Simulation summary

We ran PBEsol on NbTaLiKO6 (R3, no. 146) (remark: doubtful) and found that its hole conductivity effective mass (directional harmonic mean) is 2.199 m_0.

We ran LDA on MoSeTe (Pm, no. 6) and found that its N(E) within ~0.4 eV of EF is 0.329 states/eV per atom.

We ran PBEsol on a thin film exposing the (100) face of AlMnGe (about 8 Å thick, with chromium in place of the outermost manganese) and found that its N(E) within ~0.2 eV of EF is 0.545 states/eV per atom, its spin polarization ratio near the Fermi energy is -3.03 % and its maximum spin magnetic moment on a single atom is 2.237 Bohr magnetons.

We ran PBE+D3(BJ) on Nb on the Mo site (Nb_Mo) in 2H-MoSe2 (+3% equibiaxial strain parallel to (0001), Nb doping level 25%) (remark: doubtful: the moment doesn't fit the electron count, so bands are partly filled on this k-mesh) and found that its net magnetic moment of the simulation cell (spin only) is 0.531 Bohr magnetons and its maximum spin magnetic moment on a single atom is 0.321 Bohr magnetons.

When LuAl3 (P63/mmc) is calculated with r2SCAN, the N(E) within ~0.4 eV of EF is 0.332 states/eV per atom.

We ran PBE on NbTaLi2O6 (R-3, no. 148) and found that its hole conductivity effective mass (directional harmonic mean) is 1.822 m_0.

When the (11-20) facet of NaKI2 (R-3m, no. 166) (9.4 Å thin film) is calculated with r2SCAN, the IP is 5.79 eV.

We ran PBE on the (010) surface of BaScGeSi (Amm2) (8.5 Å film) and found that its E_surf is 0.95 J/m2.

When Zn on the Li site (Zn_Li) (site 1 of 2) in AlGaLi2O4 (C2221, no. 20) (1/8 substitution) is calculated with PBEsol, the theoretical largest eigenvalue gap in the neighborhood of the Fermi level is 3.368 eV and the theoretical HOMO-LUMO gap is 0.000 eV.

We ran PW91 on C on the N site (C_N) (next to 2 Hf and 4 Zr) in Zr4HfN5 (I4/m, no. 87) (1/20 substitution) and found that its N(E) within ~0.4 eV of EF is 0.310 states/eV per atom.

We ran r2SCAN on Sc on the Mo site (Sc_Mo) in a sheet of MoWS3Se (dopant: Sc, 16.7%) (remark: doubtful) and found that its work function Φ is 5.89 eV.

We ran r2SCAN on hcp Ag and found that its N(E) within ~0.4 eV of EF is 0.273 states/eV per atom.

As measured, Si0.5Ge0.5 (alloy, amorphous) has an optical gap of 1.45 eV (film, hydrogenated a-Si,Ge:H, about 50 at.% Ge, glow discharge, Tauc plot). When the (110) facet of zinc-blende SiGe (d_slab = 7.9 Å, hydrogen termination) is calculated with PBE, the theoretical bandgap energy is 1.27 eV.

We ran PBE on the (010) facet of Ga2InAs3 (Imm2, no. 44) (12.2 Å thin film) and found that its E_surf is 0.53 J/m2.

When the (010) facet of Al5P3As2 (Imm2, no. 44) (9.8 Å thin film) is calculated with PBEsol, the IP is 5.63 eV.

We ran revTPSS on WGeSi (I4mm, no. 107) and found that its formation enthalpy is -0.28 eV per atom.

We ran PBEsol on Sn3TiNa8O12 (C2, no. 5) and found that its mean interatomic distance between titanium and its 6 nearest neighbouring atoms is 2.007 Å and its mean interatomic distance between tin and its 6 nearest neighbouring atoms is 2.103 Å.

We ran PBEsol on a thin film exposing the (100) face of TiZrSi2 (slab thickness of about 10 Å, indexed in the ordered cell, Zr atoms nearest the surface replaced with Nb) and found that its nearest-neighbor distance averaged over all atoms is 2.546 Å, its thickness between the outermost atoms is 8.543 Å and its nearest-neighbour separation between a substitutional atom and the host film is 2.532 Å.

We ran rev-vdW-DF2 on a 2D sheet of VWS4 (Pmmn, no. 59) (layer count 2) and found that its total density of states (TDOS) at EF is 0.470 states/eV per atom.

When the (010) facet of Sn2CuAu (Pnnm, no. 58) (14.6 Å thin film) is calculated with rev-vdW-DF2 (remark: doubtful: it includes the strain energy of another functional's geometry), the E_surf is 0.76 J/m2.

When a thin film exposing the (001) face of Pd (about 10 Å thick, with gold in place of the outermost palladium) is calculated with PBE, the work function Φ is 4.97 eV.

We ran PET-OMat-S (machine-learned potential) on a 2D sheet of BiNbCl (P3m1, no. 156) (number of layers: 1) (remark: doubtful: it includes the strain energy of another functional's geometry) and found that its formation enthalpy is -0.51 eV per atom.

When a neutral B interstitial (B_i) in Ba3BAsO3 (P63/mmc, no. 194) (supercell size: 32 atoms) is calculated with PBE, the maximum displacement of a host atom from its unrelaxed position is 0.832 Å.

We ran PBEsol on the (100) facet of tetragonal HfO2 (10.8 Å thin film) (remark: doubtful: it includes the strain energy of another functional's geometry) and found that its E_surf is 1.15 J/m2.

We ran PBEsol on SeS3 (Im-3m) (remark: doubtful: the cell and its end members may not have kept one structure) and found that its ΔE_mix vs. Pm-3m Se and Pm-3m S is 7.119 meV atom⁻¹.

We ran r2SCAN on a neutral N vacancy (next to 1 Al and 3 B) in AlBN2 (R3m) (28-atom cell) and found that its net magnetic moment of the simulation cell (spin only) is 0.999 Bohr magnetons and its maximum spin magnetic moment on a single atom is 0.097 Bohr magnetons.

We ran r2SCAN on AgCu3O2 (R-3m, no. 166) and found that its cell volume per atom is 14.1 Å3/atom.

When Ni2PClBr2 (Pmm2) is calculated with PBE+D3(BJ), the cell volume per atom is 20.2 Å3/atom.

We ran revPBE on P substituting for S (site 2 of 5) in a sheet of Hf2Zr3S10 (1 in 20) (remark: doubtful: it includes the strain energy of another functional's geometry) and found that its substitution energy is 2.71 eV.

When the (001) facet of BiF3 (Pnma, no. 62) (7.6 Å thin film) is calculated with PBE, the CBM depth below vacuum is 3.29 eV.

When Co (Fm-3m) is measured, the volume is 11.13 Å³/atom (diffraction). We ran MACE-MPA-0 (machine-learned potential) on dhcp Co and found that its cell volume per atom is 10.9 Å3/atom.

When the (11-20) facet of BiNaS2 (R-3m, no. 166) (16.1 Å thin film) is calculated with revPBE+D3(BJ), the IP is 4.69 eV.